DFT results

crystal & space group & system & functional & remark & result & expt. \\
\hline
h-BN & - & starting from the P63/mmc structure & rev-vdW-DF2 & - & unit-cell parameter a 2.510 Å; length of lattice vector c 6.547 Å; crystallographic density D$_{x}$ 2.307 g cm⁻³; mean nearest-neighbor separation 1.449 Å; minimum pair distance r$_{min}$ around B sites 1.449 Å & a = 2.504, c = 6.666 Å (hexagonal (h-BN)), density = 2.25 g/cm³ (layered, graphite-like) \\
VCo$_{2}$Ni & R-3m, No. 166 & - & GGA-PBE & - & formation enthalpy -0.20 eV atom⁻¹ & - \\
SbNi$_{2}$AlO$_{6}$ & R3, No. 146 & +2% equibiaxial strain in (0001) & GGA-PBE & - & maximum atom-resolved spin moment 1.484 μB; energy relative to the unstrained structure 8.218 meV atom⁻¹; average in-plane stress (σ$_{xx}$ + σ$_{yy}$)/2 (tensile > 0) 6.581 GPa & - \\
MgZnO$_{2}$ & Cm, No. 8 & at 6 GPa & HSE06@PBE & - & computed min. direct gap 3.874 eV & MgZnO2 (alloy, P63mc): band gap = 4.5 eV (film) \\
Ba$_{2}$TiSnO$_{6}$ & Amm2, No. 38 & under uniaxial strain of +2.4% in the [100] direction, other dimensions fixed & optB88-vdW & - & conduction-band effective mass 0.37 m₀ & - \\
Mg$_{3}$Zn$_{3}$Al$_{4}$N$_{8}$ & C2, No. 5 & -3% uniaxial strain parallel to [010] & GGA-PBEsol & - & atomic volume 11.1 Å³ per atom & - \\
MoSn3S8 & R-3m & - & GGA-PBE & - & formation enthalpy -0.35 eV atom⁻¹ & - \\
Ca6As2Cl3Br3 & P-4m2 & - & PET-OMAD-S (machine-learned potential) & - & formation enthalpy -1.96 eV atom⁻¹ & - \\
GaAlO$_{3}$ & R3m, No. 160 & - & WC & - & computed VBM–CBM gap 2.93 eV & GaAlO3 (alloy, R-3c): band gap = 6.45 eV (film, XPS energy-loss onset) \\
HfZrO$_{4}$ & P-4m2, No. 115 & sheared by +4.5% between the [001] and [110] axes & optB88-vdW & - & computed min. direct gap 4.446 eV & - \\
CsCl-type ErCd & - & - & DFT-LDA & - & computed VBM–CBM gap 0.00 eV & - \\
Pb$_{4}$S$_{3}$Se & R-3m, No. 166 & -1% equibiaxial strain in (0001) & optB88-vdW & - & energy relative to the unstrained structure 1.413 meV atom⁻¹; average in-plane stress (σ$_{xx}$ + σ$_{yy}$)/2 (tensile > 0) -0.802 GPa & - \\
GaBN2 & R3m & at 10 GPa & r2SCAN meta-GGA & - & reciprocal of the direction-averaged inverse hole effective mass 0.590 m₀ & - \\
Sn4AsF4Cl & Cm & at 6 GPa & DFT-LDA & - & atomic volume 17.0 Å³ per atom & - \\
Hg$_{2}$SSe & Cm, No. 8 & - & Stillinger-Weber (force field) & - & bulk modulus 59 GPa & - \\
YAlN2 & I41/amd & at 9 GPa & GGA-PBE & - & unit-cell parameter a 4.638 Å; length of lattice vector c 8.523 Å; crystallographic density D$_{x}$ 5.212 g cm⁻³; mean nearest-neighbor separation 2.033 Å; average of the 6 shortest interatomic distances from the Y site 2.328 Å & - \\
YScGaN$_{3}$ & P3m1, No. 156 & - & optB88-vdW & - & reciprocal of the direction-averaged inverse hole effective mass 0.643 m₀ & - \\
Cd$_{2}$SSe & P3m1, No. 156 & in the Hg$_{2}$SSe lattice & PBEsol0 & - & computed min. direct gap 2.025 eV & - \\
fluorite-type LaH2 & Fm-3m & - & r2SCAN meta-GGA & - & bulk modulus 65 GPa & bulk modulus = 66.7 GPa (at room temperature, by high-pressure x-ray diffraction) \\
Hf2TiN3 & C2/m & +3.6% uniaxial strain along [001] & optB88-vdW & - & mean density of states in a window of roughly ±0.4 eV centred on E$_{F}$ 0.373 states/eV per atom & - \\
GaAl$_{2}$N$_{3}$ & P-3m1, No. 164 & - & HSE06 hybrid DFT & - & computed VBM–CBM gap 3.67 eV & GaAl2N3 (alloy, P63mc): band gap = 4.87 eV (film, optical transmittance and reflectance) \\
Si$_{2}$CO$_{6}$ & C2, No. 5 & at 8 GPa & DFT-LDA & - & unit-cell parameter a 7.265 Å; lattice parameter b 4.636 Å; length of lattice vector c 4.952 Å; crystallographic density D$_{x}$ 3.270 g cm⁻³; mean nearest-neighbor separation 1.470 Å; shortest C nearest-neighbour distance 1.369 Å & - \\
W2Pt & Fm-3m & - & DFT-LDA & without LO-TO splitting & ω$_{max}$(Γ) 139 1/cm & - \\
MnAl4O7 & C2/c & - & PBE+U & - & unit-cell parameter a 12.62 Å; lattice parameter b 8.839 Å; length of lattice vector c 5.394 Å; β angle of the conventional unit cell 105.8 degrees & - \\
K$_{2}$ClI & P4/mmm, No. 123 & - & r2SCAN meta-GGA & - & formation enthalpy -1.98 eV atom⁻¹ & - \\
AlNb$_{4}$VN$_{6}$ & P3m1, No. 156 & - & GGA-PBEsol & - & mean density of states in a window of roughly ±0.4 eV centred on E$_{F}$ 0.491 states/eV per atom & - \\
Zn$_{3}$S$_{2}$Se & R3, No. 146 & - & PBE+D3 & - & conduction-band effective mass 0.15 m₀ & - \\
Cu$_{3}$Co$_{3}$Ni$_{4}$ & P4mm, No. 99 & - & MACE-MPA-0 (machine-learned potential) & - & bulk modulus 176 GPa & - \\
Sn2GeSiO8 & C2 & +1.5% uniaxial strain along [100] & HSE06@PBE & - & computed min. direct gap 4.465 eV & - \\
NbWMo$_{2}$Se$_{8}$ & P3m1, No. 156 & -3% equibiaxial strain in (0001) & optB88-vdW & - & computed VBM–CBM gap 0.00 eV & - \\
MnSe & F-43m, No. 216 & ferromagnetic order & DFT-LDA & - & atomic volume 22.1 Å³ per atom & MnSe (F-43m): volume = 24.64 Å³/atom (diffraction) \\
InGaAlP$_{3}$ & P3m1, No. 156 & sheared by +4.5% between the [0001] and [11-20] axes & GGA-PBE & without LO-TO splitting & ω$_{max}$(Γ) 421 1/cm & - \\